DFT results

Compound; Space group; Case; Theory; Remark; Result; measured
tetragonal ordered Sn0.5Si0.5O2(110); I41/amd; 4.6 Å film; LDA; -; electron affinity 6.75 eV; -
rhombohedral BeCdSSe; R3m; antimony at the sulfur position (SbS), 1 in 7; LDA; doubtful; "net μ_spin per cell 0.361 μB; maximum spin magnetic moment on a single atom 0.041 μB"; -
V2AlC MAX phase(11-20); P63/mmc; 7.2 Å film; r2SCAN; -; electron work function 3.81 eV; -
orthorhombic ordered TiSi0.75Ge0.25; Pmmm; niobium at the titanium position (NbTi) (site 1 of 2), 12.5% Nb; PBEsol; -; "cell parameter a 3.596 Å; unit-cell parameter b 4.317 Å; lattice constant c 7.561 Å; avg. dopant–NN distance (12 neighbors) 2.789 Å; change in cell volume per atom 0.924 %"; -
In4AsN3; Pm-3m; -; vdW-DF-C09; doubtful: it includes the strain energy of another functional's geometry; E_mix (ref. InN and InAs, both Fm-3m) 385.1 meV/atom; -
orthorhombic NbMo3Se8; Pmm2; neutral molybdenum vacancy (VMo) (site 3 of 3), 24-atom cell, from the pure elements; vdW-DF2; doubtful: it includes the strain energy of another functional's geometry; defect formation energy 3.65 eV; -
LiNbO3-type LiOsO3(11-20); -; 10.1 Å film; PBEsol; -; electron work function 5.33 eV; -
cubic PtSnSe(001); P213; 9.5 Å film; PBE; -; electron affinity 4.64 eV; -
trigonal CuAl3(10-10); P-3m1; 9.6 Å film; PBE+D3(BJ); doubtful: it includes the strain energy of another functional's geometry; surface energy σ 1.10 J/m²; -
tetragonal RhCuAl4; I422; -; LDA; doubtful: it includes the strain energy of another functional's geometry; formation energy -0.44 eV atom⁻¹; -
monoclinic ordered GaSe0.25S0.75; Cm; -; SevenNet-0+D3(BJ) (machine-learned potential); -; "Hill shear modulus 13.26 GPa; Young's modulus E in the Hill approximation 34.53 GPa; Poisson's ratio (Voigt–Reuss–Hill average) 0.302"; -
trigonal LaYO3(11-20); P3m1; 3.8 Å film; PBE; -; VBM depth below vacuum 4.37 eV; -
orthorhombic ZnGeN2; Pna21; (100) surface, 8.2 Å film; rSCAN; doubtful: it includes the strain energy of another functional's geometry; surface energy σ 1.85 J/m²; -
TaV4Mo; F-43m; neutral V-on-Ta antisite, 24-atom cell; PBEsol; -; "avg. 1NN radial relaxation around the defect (+ outward, − inward) -0.018 Å; maximum change in position of a host atom 0.025 Å"; -
orthorhombic ordered Zr0.2Ti0.8N(001); Immm; 15.2 Å film; r2SCAN; -; electron work function 2.87 eV; -
tetragonal LaSbOSe2; P4/nmm; -; PBE; -; "cell parameter a 4.102 Å; lattice constant c 14.69 Å; D_calc 5.841 g/cm3; average nearest-neighbour interatomic distance 2.572 Å; shortest interatomic contact 2.395 Å"; a = 4.143, c = 14.345 Å (powder, X-ray diffraction)
monoclinic Ca2ZnWO6; P21/c; -; LDA; doubtful; me* 1.25 m_0; -
tetragonal Ba2SrTi3O9; P4mm; gallium at the titanium position (GaTi) (site 3 of 3), 1 in 6; AM05; doubtful; "net μ_spin per cell 0.012 μB; maximum spin magnetic moment on a single atom 0.001 μB"; -
perovskite KNiF3; -; bismuth at the nickel position (BiNi), 1 in 6; PBE; doubtful: the moment doesn't fit the electron count, so bands are partly filled on this k-mesh; "net μ_spin per cell 1.426 μB; maximum spin magnetic moment on a single atom 1.524 μB"; -
trigonal Be2YTaSi2; P-3m1; -; PBE; -; N(E) within ~0.4 eV of EF 0.215 states/eV per atom; -
CdHgSe2; Pmn21; Al substituting for Hg, 12.5% Al; revPBE; -; theoretical energy gap between occupied and unoccupied states 0.000 eV; -
ilmenite CdTiO3(10-11); R-3; 13.0 Å film; r2SCAN; doubtful: it includes the strain energy of another functional's geometry; surface energy σ 1.20 J/m²; -
trigonal Hf2TiN3; P-3m1; neutral titanium vacancy (VTi), 48-atom cell, from the pure elements; PBE; -; defect formation energy 3.00 eV; -
tetragonal Li4MnVCo2P4; I-42m; -; SevenNet-l3i5 (machine-learned potential); -; "vt (polycrystal) 3.290 km s⁻¹; θD from the mean sound velocity 454.4 K"; -